Calculated properties

## Nb2MoCo (No. 123)
r²SCAN+rVV10 results
total magnetic moment per atom: 0.33 μ_B/atom

## Hf2V2CN3 (No. 123)
DFT-HSE06 results
remark: doubtful
total magnetic moment per atom: 0.45 μ_B/atom

## NiTaO4 (No. 22), in the FeTaO4 lattice
DFT-r2SCAN results
total magnetic moment per atom: 0.00 μ_B/atom

## titanium trifluoride (TiF3) (No. 221)
DFT-r2SCAN results
total magnetic moment per atom: 0.25 μ_B/atom

## α-AuO2F6, under an applied pressure of 1 GPa
r²SCAN+rVV10 results
total magnetic moment per atom: 0.11 μ_B/atom

## BaMoAsO6 (No. 149)
vdW-DF2 results
total magnetic moment per atom: 0.00 μ_B/atom

## LaPdMnGe2 (No. 119)
DFT-HSE06 results
total magnetic moment per atom: 0.89 μ_B/atom

## CrRh4 (No. 87)
DFT-r2SCAN results
total magnetic moment per atom: 0.34 μ_B/atom

## Cd3Mn3Se4Te2 (P3m1)
HISS results
remark: not the ground state
total magnetic moment per atom: 1.25 μ_B/atom

## pyrochlore Lu2V2O7
BLYP results
total magnetic moment per atom: 0.18 μ_B/atom
lab value: saturation moment per atom = 0.169 μB (pyrochlore, 4.2 K)

## Fe9Ge (No. 12), under an applied pressure of 10 GPa
HISS results
total magnetic moment per atom: 2.43 μ_B/atom

## IrWO5 (No. 107)
r²SCAN+SOC results
total magnetic moment per atom: 0.30 μ_B/atom

## vanadium ditelluride (VTe2) (No. 187), biaxially strained by -1% in the (0001) plane
DFT-r2SCAN results
total magnetic moment per atom: 0.33 μ_B/atom

## Mn2CoAl (F-43m), -1% uniaxial strain along [001]
WC results
total magnetic moment per atom: 1.86 μ_B/atom
lab value: unstrained Mn2CoAl (F-43m): saturation moment per atom = 0.5 μB (polycrystal, 5 K, SQUID magnetometry)

## Sr2RuZnO6 (No. 87)
DFT-PBEsol results
total magnetic moment per atom: 0.20 μ_B/atom

## Sc2VZnN (No. 123)
DFT (LDA) results
total magnetic moment per atom: 0.21 μ_B/atom

## Mo2Co3Ni (No. 187)
r²SCAN-L results
total magnetic moment per atom: 0.67 μ_B/atom

## Co4Ni (No. 71)
WC results
total magnetic moment per atom: 1.44 μ_B/atom

## LiRuF6 (No. 149), biaxially strained by +2.4% in the (0001) plane
DFT-r2SCAN results
total magnetic moment per atom: 0.38 μ_B/atom

## Na3VH6 (No. 148)
DFT-HSE06 results
total magnetic moment per atom: 0.20 μ_B/atom

## Sr2MnHgO2Se2 (No. 8)
LDA+U results
total magnetic moment per atom: 0.00 μ_B/atom

## VNiIrPt (No. 47)
r²SCAN+rVV10 results
total magnetic moment per atom: 0.32 μ_B/atom

## VAuGa (No. 189)
DFT-PBEsol results
remark: not the ground state
total magnetic moment per atom: 0.53 μ_B/atom

## ZrCoNiSi2 (I-4m2), +1% uniaxial strain along [001]
DFT-r2SCAN results
total magnetic moment per atom: 0.26 μ_B/atom

## MoCo8 (No. 139)
DFT-PBEsol results
total magnetic moment per atom: 1.00 μ_B/atom

## ScTiAu2 (No. 123)
DFT-r2SCAN results
total magnetic moment per atom: 0.37 μ_B/atom

## HfZrMn4 (No. 216), -1% strain applied along the [110] axis
AM05 results
total magnetic moment per atom: 0.46 μ_B/atom

## Ca2Co3Cu (No. 166)
DFT-r2SCAN results
total magnetic moment per atom: 0.61 μ_B/atom

## CaMn2Sb2 (No. 11), in the CaMn2Bi2 lattice
DFT-r2SCAN results
total magnetic moment per atom: 1.71 μ_B/atom

## CoGa (No. 198)
DFT-PBEsol results
total magnetic moment per atom: 0.18 μ_B/atom

## VFeCoGa (No. 216), (001) biaxial strain, ε_∥ = +1.6%, ε_⊥ = 0
DFT-r2SCAN results
remark: doubtful
total magnetic moment per atom: 0.38 μ_B/atom

## Fe7Al2 (No. 164), (0001) biaxial strain, ε_∥ = +3.6%, ε_⊥ = 0
DFT-HSE06 results
total magnetic moment per atom: 2.19 μ_B/atom